Computed values

With r²SCAN, we obtain for Ta₂HfGe₂ (P4/mbm, tetragonal) an a-axis length of 6.947 angstrom, a lattice parameter c of 3.539 angstrom, a D_calc of 13.33 g/cm³, a mean NN distance of 2.639 angstrom, a shortest Ta nearest-neighbour distance of 2.656 angstrom and a maximum first-shell Ta–neighbour separation r_max of 2.737 angstrom.
Experiment gives RuOCl2 (Immm) a = 3.52 Å (on the paper's own axes). Calculations on RuOCl2 (Immm) (at 2 GPa) with r²SCAN+D3(BJ) yield an a-axis length of 3.528 angstrom, a length of lattice vector b of 3.634 angstrom, a lattice parameter c of 10.80 angstrom, a D_calc of 4.508 g/cm³, a mean NN distance of 2.099 angstrom and a shortest O nearest-neighbour distance of 1.817 angstrom.
With r²SCAN, we obtain for Zn₂Pt₃V (P4/mmm, tetragonal) ((001) biaxial strain, ε = -0.8%) an a-axis length of 2.763 angstrom, a lattice parameter c of 11.07 angstrom, a D_calc of 15.07 g/cm³, a mean NN distance of 2.669 angstrom, a shortest Pt nearest-neighbour distance of 2.669 angstrom and a maximum first-shell Pt–neighbour separation r_max of 2.763 angstrom.
When C18H4F4N4S4 (P-1) is measured, a = 3.855, b = 6.64, c = 16.61 Å (single crystal, single-crystal X-ray diffraction, on the paper's own axes). With HSE06+D3, we obtain for C₁₈H₄F₄N₄S₄ (P1̄, triclinic) an a-axis length of 4.066 angstrom, a length of lattice vector b of 6.648 angstrom, a lattice parameter c of 16.30 angstrom, a D_calc of 1.871 g/cm³ and a mean NN distance of 1.318 angstrom.
Calculations on Ga4Si2TeSe (I-4) (at 4 GPa) with HSE yield an a-axis length of 5.691 angstrom, a lattice parameter c of 11.45 angstrom, a D_calc of 4.852 g/cm³, a mean NN distance of 2.412 angstrom, a shortest Si nearest-neighbour distance of 2.349 angstrom and a maximum first-shell Si–neighbour separation r_max of 2.368 angstrom.
Calculations on Fr₂AsOF₅ (I4mm, tetragonal) (ε_[110] = -2.4%, uniaxial) with HSE yield an a-axis length of 6.403 angstrom, a lattice parameter c of 9.876 angstrom, a D_calc of 5.186 g/cm³, a mean NN distance of 2.096 angstrom, a shortest O nearest-neighbour distance of 1.656 angstrom and a maximum first-shell O–neighbour separation r_max of 1.656 angstrom.
Experimentally, unstrained TiBaSe3 (2H-BaNiO3 type, P63/mmc) has a = 7.054, c = 6.033 Å. With r²SCAN, we obtain for BaNiO3-type TiBaSe₃ (ε_[0001] = +2%, uniaxial) an a-axis length of 7.062 angstrom, a lattice parameter c of 6.176 angstrom, a D_calc of 5.256 g/cm³, a mean NN distance of 2.759 angstrom, a shortest Ba nearest-neighbour distance of 3.531 angstrom and a maximum first-shell Ba–neighbour separation r_max of 3.694 angstrom.
Calculations on Al₃Rh₄Mg (Cmmm, orthorhombic) with r²SCAN yield an a-axis length of 6.006 angstrom, a length of lattice vector b of 12.01 angstrom, a lattice parameter c of 2.989 angstrom, a D_calc of 7.961 g/cm³, a mean NN distance of 2.578 angstrom and a shortest Rh nearest-neighbour distance of 2.563 angstrom.
With HSE, we obtain for Ge₃SnSe₂Te₂ (P4mm, tetragonal) (ε_[110] = +1.6%, uniaxial) an a-axis length of 4.206 angstrom, a lattice parameter c of 12.03 angstrom, a D_calc of 5.850 g/cm³, a mean NN distance of 2.711 angstrom, a shortest Sn nearest-neighbour distance of 2.963 angstrom and a maximum first-shell Sn–neighbour separation r_max of 3.146 angstrom.
In the lab, CoScC2 (P4/nmm) shows a = 3.334, c = 7.292 Å (PbFCl-type or UCoC2-type structure). Calculations on CoScC₂ (P4/nmm, tetragonal) with r²SCAN yield an a-axis length of 3.344 angstrom, a lattice parameter c of 7.182 angstrom, a D_calc of 5.289 g/cm³ and a mean NN distance of 1.757 angstrom.
Measurements on unstrained LuAuSi (P-6m2) find a = 4.267 Å (single crystal, single-crystal diffractometry). Calculations on LuAuSi (P-6m2) (+1.5% uniaxial strain along [0001]) with r²SCAN yield an a-axis length of 4.268 angstrom, a lattice parameter c of 7.313 angstrom, a D_calc of 11.52 g/cm³, a mean NN distance of 2.650 angstrom, a shortest Lu nearest-neighbour distance of 2.926 angstrom and a maximum first-shell Lu–neighbour separation r_max of 3.656 angstrom.
Calculations on PtTaNbTe6 (Cm) with r²SCAN+rVV10 yield an a-axis length of 13.73 angstrom, a length of lattice vector b of 3.586 angstrom, a lattice parameter c of 11.27 angstrom, a D_calc of 8.315 g/cm³, a mean NN distance of 2.713 angstrom and a lattice parameter β (conventional cell) of 117.3 °.
Calculations on PdAuAgSn2 (P3m1) with GGA-PBEsol yield an a-axis length of 4.515 angstrom, a lattice parameter c of 5.693 angstrom, a D_calc of 10.72 g/cm³ and a mean NN distance of 2.732 angstrom.
Calculations on Ge₄Si₅C₃ (P3m1, trigonal) ((0001) biaxial strain, ε = +1.6%) with r²SCAN yield an a-axis length of 3.590 angstrom, a lattice parameter c of 17.54 angstrom, a D_calc of 3.961 g/cm³, a mean NN distance of 2.083 angstrom, a shortest C nearest-neighbour distance of 1.889 angstrom and a maximum first-shell C–neighbour separation r_max of 2.165 angstrom.
With HSE, we obtain for AlInCu₂S₂Se₂ (P1, triclinic) an a-axis length of 5.584 angstrom, a length of lattice vector b of 5.587 angstrom, a lattice parameter c of 6.790 angstrom, a D_calc of 4.714 g/cm³, a mean NN distance of 2.344 angstrom and a shortest Al nearest-neighbour distance of 2.271 angstrom.
Experiment gives Nb2SnO6 (C2/c) a = 17.12 Å (film, 20 nm, X-ray diffraction, on the paper's own axes). Calculations on Nb₂SnO₆ (C2/c, monoclinic) (ε_[100] = -2.4%, uniaxial) with r²SCAN yield an a-axis length of 16.76 angstrom, a length of lattice vector b of 4.934 angstrom, a lattice parameter c of 5.602 angstrom, a D_calc of 5.742 g/cm³, a mean NN distance of 1.907 angstrom and a shortest O nearest-neighbour distance of 1.835 angstrom.